Calculated properties

Au2Zn2Al in P2/c, neutral Al-on-Zn antisite (12-fold site), 30-atom cell / r²SCAN+SOC / D(E) averaged from about 0.4 eV below to about 0.4 eV above EF 0.263 states/eV per atom
NiCu2Al intermetallic in R3m / PET-OMat-S (machine-learned potential) / formation energy from the elements -0.11 eV/atom
NbOBrI2 in C2 / PBE0 / calculated widest band gap in the vicinity of the Fermi level 2.522 eV / calculated E_LUMO − E_HOMO 2.522 eV
ordered HfAl2.5Ga0.5 in C222 / MACE-MPA-0 (machine-learned potential) / bulk elastic modulus 116 GPa
HfSTe in P21/m, nanosheet, layer count 2 / DFT (LDA) / D(E) averaged from about 0.2 eV below to about 0.2 eV above EF 0.120 states/eV per atom
Mo3Ir2Cu3 in R32, neutral Ir vacancy, 32-atom cell, from the pure elements / SOGGA (remark: doubtful: it includes the strain energy of another functional's geometry) / formation enthalpy 3.44 eV
Ca5Cu2Cd intermetallic in Fmmm / DFT-r2SCAN / unit cell dimension a 11.15 Å / length of lattice vector b 11.18 Å / lattice parameter c 14.73 Å
Sc4Rh2CuZn in R-3m, (10-10) surface, 5.3 Å film / r²SCAN+rVV10 / D(E) averaged from about 0.2 eV below to about 0.2 eV above EF 0.830 states/eV per atom
Bi2STeI2, V_Bi^0 (next to 3 I, 2 S and 1 Te) in a sheet, cell size N_atoms = 36 / DFT-HSE06 (remark: doubtful) / EA 5.00 eV
LuVO4 in C2/c, Ga substituting for V, 1 in 4 / r²SCAN0 (remark: doubtful) / calculated widest band gap in the vicinity of the Fermi level 3.152 eV [measured: undoped LuVO4 (I41/amd): band gap = 3.87 eV (luminescence excitation spectra)]
titanium vanadium silicide Ti2V3Si4 in P21/c, (1 0 0) surface, 12.1 Å thin film / HISS (remark: doubtful: it includes the strain energy of another functional's geometry) / E_surf 2.25 J m-2
hafnium aluminum gallium nitride Hf8AlGa3N4 in R-3m / DFT-r2SCAN / D(E) averaged from about 0.4 eV below to about 0.4 eV above EF 0.320 states/eV per atom / formation energy referenced to the R-3m phases of Hf2GaN and Hf2AlN 4.258 meV/atom